First-principles data

* In16Cd7HfGe8As32 [#121]: r2SCAN+rVV10 bulk modulus B0 61 GPa
* LaBN2 [#167]: DFT-r2SCAN bulk modulus B0 144 GPa
* YLa31 [#221]: DFT-r2SCAN bulk modulus B0 23 GPa
* PtMn3O8 [#166]: r2SCAN+U+rVV10 bulk modulus B0 80 GPa
* VNb8Ca7F48 [#2]: DFT-r2SCAN bulk modulus B0 6 GPa
* TaTi5N6 [#12]: DFT-r2SCAN bulk modulus B0 303 GPa
* GaY2SbO7 [#74]: DFT-r2SCAN bulk modulus B0 192 GPa
* B2 CoTi: DFT-r2SCAN bulk modulus B0 160 GPa [observed: bulk modulus = 154 GPa]